Computed values

Task: estimate the MACE-MPA-0 (machine-learned potential) result for MoCo5 (space group P-62m).
Answer: minimum optical phonon frequency ω_min at the Γ point (imaginary modes negative) 139.6 1/cm

Task: estimate the hybrid DFT (HSE06) result for Y3NiCu2Al3 (space group P31m).
Answer: DOS within ~0.4 eV of E_F 0.567 states/eV per atom

Q: What does DFT-PBEsol give for N substituting for O (site 6 of 6) in Sr4Hf3ZrO12 (space group P-1) (1 in 24)?
A: The substitutional energy is 5.60 eV.

Task: estimate the DFT-PBEsol result for AuCu4 (space group Immm).
Answer: minimum optical phonon frequency ω_min at the Γ point (imaginary modes negative) 80.29 1/cm

Task: estimate the DFT-PBEsol result for MgPb2S2Se (space group P3m1).
Answer: enthalpy of formation -0.79 eV per atom

Task: estimate the DFT (r2SCAN) result for a neutral Ni monovacancy (6-fold site) in PdNi5Se8 (space group I-4m2) (periodic cell with 28 atoms).
Answer: mean radial displacement of the defect's first coordination shell (positive outward) -0.008 angstrom and maximum host-atom displacement Δr_max 0.074 angstrom

Q: What does MACE-MPA-0 (machine-learned potential) give for a Mn atom occupying a Ru lattice site (site 1 of 2) in Ru2CoNiAl4 (space group P4/mmm) (1 out of 8)?
A: The substitutional energy is 1.16 eV.

Q: What does DFT (r2SCAN) give for a neutral Zn monovacancy in TaCu3Zn2 (space group P4/mmm) (periodic cell with 24 atoms)?
A: The mean radial displacement of the defect's first coordination shell (positive outward) is -0.052 angstrom and the maximum host-atom displacement Δr_max is 0.096 angstrom.

Q: What does DFT (r2SCAN) give for the (10-10) surface of MnGe (space group P6/mmm) (7.2 Å film)?
A: The total magnetic moment per atom is 1.45 μB/atom.

Q: What does r²SCAN+SOC give for the (001) surface plane of SrAuP (space group P213) (film thickness 13.1 Å)?
A: The theoretical smallest valence-to-conduction band gap at the same k-point is 0.648 eV.

Q: What does hybrid DFT (HSE06) give for As substituting for S in Cd2Hg2SSe3 (space group P3m1) (1 in 4)?
A: The theoretical largest energy gap near the Fermi level is 0.493 eV and the theoretical gap between the highest occupied and lowest unoccupied levels is 0.000 eV.

Task: estimate the DFT-PBEsol result for SrMnF6 (space group R-3m).
Answer: average volume per atom 12.3 Å3/atom

Task: estimate the DFT (r2SCAN) result for the (101) surface of Sc2Rh4Pt2B (space group I4/mmm) (4.6 Å film).
Answer: DOS within ~0.2 eV of E_F 0.975 states/eV per atom

Q: What does DFT-PBEsol give for IrNi2InB (space group P2/m)?
A: The DOS within ~0.4 eV of E_F is 0.467 states/eV per atom.

Task: estimate the HISS result for a free-standing 2D crystal of Sb6SSe3Te5 (space group Cm) (layer number N = 1) (remark: doubtful).
Answer: CBM depth below vacuum 4.31 eV

Q: What does r²SCAN+rVV10 give for a Sc atom occupying a Co lattice site in inverse Heusler Fe2CoGe (1 out of 8)?
A: The DOS within ~0.4 eV of E_F is 0.603 states/eV per atom, the degree of spin polarisation around E_F is -35.42 %, the net spin magnetisation per cell is 45.4 Bohr magnetons and the highest spin magnetic moment among all atomic sites is 2.894 Bohr magnetons.

Q: What does DFT-PBEsol give for the (100) surface plane of Rb3O4F (space group I4/mmm) (film thickness 4.0 Å)?
A: The DOS within ~0.2 eV of E_F is 1.475 states/eV per atom.

Task: estimate the hybrid DFT (HSE06) result for the (110) surface plane of Mn2IrSi (space group F-43m) (film thickness 4.1 Å).
Answer: theoretical VBM–CBM gap 0.00 eV

Q: What does PET-MAD-S 1.6 (machine-learned potential) give for a neutral Au monovacancy (next to 6 Sb) in Au4GeSb3 (space group Pm-3m) (32-atom cell, μ_i = μ_i(pure element))?
A: The formation energy is 0.29 eV.

Task: estimate the DFT (r2SCAN) result for the (010) surface plane of Mg6InBi5 (space group P-1) (film thickness 13.1 Å).
Answer: γ_surf 0.39 J/m^2

Q: What does DFT (r2SCAN) give for PtMn (space group P4/mmm)?
A: The highest spin magnetic moment among all atomic sites is 4.115 Bohr magnetons.
As measured, it has an ordered moment of 4.3 μB (for Mn, atomically ordered).

Q: What does hybrid DFT (HSE06) give for a K atom occupying an Y lattice site in zircon-type YVO4 (1 out of 6)?
A: The theoretical largest energy gap near the Fermi level is 3.413 eV, the theoretical gap between the highest occupied and lowest unoccupied levels is 0.300 eV, the net spin magnetisation per cell is 2 Bohr magnetons and the highest spin magnetic moment among all atomic sites is 0.419 Bohr magnetons.
In the lab, undoped YVO4 (I41/amd) shows an optical gap of 3.7 eV (powder, 295 K, inflection point of the photoluminescence excitation edge).

Q: What does PET-OMat-S (machine-learned potential) give for a neutral In-on-Al antisite in In5Al2As7 (space group I-4m2) (28-atom cell, μ_i = μ_i(pure element))?
A: The formation energy is 0.43 eV.

Task: estimate the MS-B86bl result for the (100) surface of Mg7InSn2 (space group I4/mmm) (7.2 Å film) (remark: doubtful: it includes the strain energy of another functional's geometry).
Answer: γ_surf 0.59 J/m^2